At the r2SCAN+SOC level, Ti3Te (Pm-3m) shows a formation energy of -0.3 eV/atom. According to LDA, SbAsN2O2 (P1) has a volume of 17 Å³/atom. According to MACE-MPA-0 (machine-learned potential), cobalt monosilicide (CoSi) (Pnma) (+2.4% biaxial strain in the (001) plane, other dimensions held) has an energy relative to the unstrained cell of 16.42 meV/atom and a mean in-plane stress, positive in tension of 8.883 GPa. According to EAM (force field), D022 TaPd3 has a volume of 16 Å³/atom. In the lab, TaPd3 (I4/mmm) shows a volume of 15.01 Å³/atom (diffraction). At the PBEsol level, MnCoPtNi (Pmmm) shows a formation energy of -0.1 eV/atom. At the PBEsol+D3 level, NaSr2InI4Br2 (P1) (remark: doubtful: it includes the strain energy of another functional's geometry) shows a formation energy of -1.7 eV/atom. According to PBEsol, LiZrPdAl (F-43m) has a hole mass (harmonic mean over directions) of 0.887 m_e, a shear modulus (Hill average) of 70.63 GPa, a Young's modulus (Hill average) of 177.8 GPa, an elastic constant C11 of 181.8 GPa and an elastic constant C12 of 93.40 GPa. According to PBEsol, V3N (P6_322) (on the lattice of Co3N) has a mean distance to the nearest neighbour of 1.854 Å and a mean distance from the V site to its 2 nearest neighbours of 1.854 Å.